At the vdW-DF-cx level, half-Heusler ZrNiSn [F-43m] shows a lattice constant a of 6.080 Å. As measured, ZrNiSn (F-43m) has a = 6.113 Å (MgAgAs type, X-ray powder diffraction). According to HSE06+D3, CsCl-type thallium(I) chloride (remark: D3 may have made this false) has a formation energy of -1.09 eV per atom. Experiment gives it a formation enthalpy of -204 kJ/mol (CsCl type). At the vdW-DF-cx level, eitelite C2MgNa2O6 shows an elastic constant C33 of 95.1 GPa, an elastic constant C44 of 22.4 GPa and an elastic constant C66 of 63.6 GPa. According to PBE0, TlAsS2 [P21/c] (on the r2SCAN+rVV10 structure) has a computed least direct gap of 3.05 eV. In experiments on TlAsS2 (P21/c), the band gap is 2.25 eV (lorandite, single crystal, polarized optical spectroscopy). At the r²SCAN level, scheelite-type barium tungstate [I41/a, #88] (structure relaxed with r2SCAN+rVV10) shows an electronic permittivity of 3.32. According to MS2, tetradymite-type Sb2Te2Se [R-3m] has a longitudinal speed of sound of 2.79 km/s, a transverse speed of sound of 1.71 km/s and a Debye temperature of 172 K. At the SCAN level, antifluorite Be2B [Fm-3m] shows an elastic constant C33 of 268 GPa, an elastic constant C44 of 141 GPa and an elastic constant C66 of 141 GPa. At the GGA-PBEsol level, C14 Fe2Sc [P63/mmc, #194] shows a spin moment of Sc of 0.29 μB and a spin moment of Fe of 1.48 μB. At the BLYP level, green phase Gd211 (remark: of the electrons alone, at long wavelengths) shows a refractive index of 2.53 and a birefringence of 0.451. At the r2SCAN+rVV10 level, beta-disodium disulfide [P63/mmc, #194] shows a cohesive energy of 3.12 eV per atom. At the rev-vdW-DF2 level, Hg3S4Tl2 [C2/c, #15] shows a formation energy of -0.24 eV per atom. According to vdW-DF3-opt2, Cr5Ge3 [I4/mcm, #140] has a spin moment of Cr of 0.51 μB. At the HSE level, KAsSe2 [Cc] shows a computed least direct gap of 2.48 eV. At the revTPSS level, tetragonal triuranium silicide shows a volume of 18.4 Å³ per atom. When it is measured, the volume is 19.77 Å³/atom (diffraction). At the r²SCAN level, Cs3As (caesium arsenide) [P63cm, #185] shows a volume of 48.3 Å³ per atom. Experiment gives it a volume of 46.77 Å³/atom (293 K, diffraction). According to rev-vdW-DF2, 1T-titanium diselenide [P-3m1, #164] (remark: without LO-TO splitting) has a highest zone-center phonon of 295 cm⁻¹. According to PET-MAD, harmonic, on a structure that the potential relaxed and DFT didn't, zinc-blende ZnS (remark: without LO-TO splitting) has a highest zone-center phonon of 277 cm⁻¹. In experiments on it, the highest zone-centre phonon is 277 cm⁻¹ (Raman scattering at room temperature). According to PBE0, chalcopyrite AgFeSe2 [I-42d, #122] has a computed band gap of 2.41 eV. When it is measured, the band gap is 0.23 eV (chalcopyrite). According to RPBE, Al2Gd [Fd-3m, #227] has a lattice constant a of 7.982 Å. In the lab, it shows a = 7.902 Å (MgCu2 type, X-ray diffraction). According to DD-r2SCANH with spin-orbit coupling, GeIn2Na2Se6 [Cc, #9] (structure relaxed with r2SCAN+rVV10) has a computed least direct gap of 2.84 eV. As measured, GeIn2Na2Se6 (Cc) has a band gap of 2.47 eV (monoclinic). At the r2SCANh level, DGG garnet shows a formation energy of -2.86 eV per atom. At the r2SCAN+rVV10 level, Ca4GdO(BO3)3 [Cm] shows an isotropic shear modulus of 43.4 GPa, an isotropic Young's modulus of 115 GPa, an isotropic Poisson's ratio of 0.328, an elastic constant C11 of 178 GPa, an elastic constant C12 of 72.7 GPa and an elastic constant C13 of 89.3 GPa. At the r2SCAN+D4 level, 1T-platinum(IV) sulfide [P-3m1, #164] shows a computed least direct gap of 1.10 eV. At the AM05 level, cubic BaSnO3 [Pm-3m] shows a volume of 14.1 Å³ per atom. In experiments on BaSnO3 (Pm-3m), the volume is 13.87 Å³/atom (diffraction). At the revTPSS level, hexagonal palladium silicide shows a magnetic moment of 0.00 μB per atom. At the r2SCAN+rVV10 level, ScNi [Pm-3m] shows a cohesive energy of 5.02 eV per atom. At the PBE0 level, fluorite terbium dioxide (4f electrons not frozen in the core) shows a spin moment of Tb of 6.61 μB. Experiment gives it an ordered moment of 6.25 μB (for Tb). According to r2SCAN+D3, C15 Rh2Sm has a lattice constant a of 7.516 Å. In experiments on it, a = 7.492 Å (MgCu2 type, Rh-rich). According to r2SCAN0, Zr5Sn3 [P63/mcm] has a volume of 22.5 Å³ per atom. According to HSE, BaO5Tm2Zn [Pnma, #62] has an electronic permittivity of 3.94. At the revPBE+D3 level, portlandite slaked lime shows a computed band gap of 4.54 eV. According to r²SCAN, BN (boron nitride) [F-43m, #216] has an isotropic shear modulus of 402 GPa, an isotropic Young's modulus of 897 GPa, an isotropic Poisson's ratio of 0.115, an elastic constant C11 of 822 GPa, an elastic constant C12 of 172 GPa and an elastic constant C13 of 172 GPa. When it is measured, the shear modulus is 405 GPa (cubic, polycrystal, 298 K), the Young's modulus is 909 GPa (cubic, polycrystal, 298 K), the Poisson's ratio is 0.121 (cubic, 298 K, isotropic aggregate average from single-crystal elastic constants), the C11 is 820 GPa and the C12 is 190 GPa (cubic (c-BN)).